1. orthorhombic Zn2CdO3 (Cmc21, No. 36), +3% biaxial strain in the (001) plane: HSE06@PBE computed band gap E_g 1.84 eV
2. tetragonal PbTiO3 (P4mm, No. 99), +2% biaxial strain in the (001) plane, other dimensions held: PBE computed band gap E_g 1.97 eV
3. hexagonal CdS (P63mc, No. 186), +1.5% biaxial strain in the (10-10) plane: LDA computed band gap E_g 0.74 eV; vs measured: unstrained CdS (phase not stated): band gap = 2.4 eV (direct, bulk)
4. hexagonal ZrW2MoSe8 (P-6m2, No. 187): LDA computed band gap E_g 0.00 eV
5. orthorhombic ordered Zr0.5Ti0.5O2 (Cmmm, No. 65), -2.4% biaxial strain in the (100) plane: r2SCAN computed band gap E_g 2.60 eV; vs measured: unstrained Zr0.5Ti0.5O2 (alloy, Pbcn): band gap = 3.65 eV (diffuse reflectance at room temperature)
6. tetradymite-type Sb2SeTe2, +1.6% biaxial strain in the (0001) plane, other dimensions held: HSEsol (remark: doubtful: the step to a band edge, which was taken from another method's bands, may not hold here) computed band gap E_g 0.00 eV; vs measured: unstrained Sb2SeTe2 (R-3m): band gap = 0.34 eV (296 K, optical transmission)
7. Nb3Mo2N5 (C2/m): RPBE computed band gap E_g 0.00 eV
8. BaSrTiSnO6 (F-43m), -4.5% biaxial strain in the (001) plane, other dimensions held: HSE06+D3(BJ)-ATM computed band gap E_g 5.37 eV
9. wurtzite SnC (P63mc, No. 186): GW (G0W0@PBEsol) computed band gap E_g 1.57 eV
10. monoclinic ZrSnS2Se2 (Pm, No. 6), +2.4% biaxial strain in the (100) plane: r2SCAN+rVV10 computed band gap E_g 0.00 eV
11. rhombohedral Sc2Se2Te (R-3m, No. 166): HSE03 computed band gap E_g 1.62 eV
12. trigonal ordered Mg0.25Cd0.5Zn0.25O (P3m1, No. 156): HSE06@PBE computed band gap E_g 1.45 eV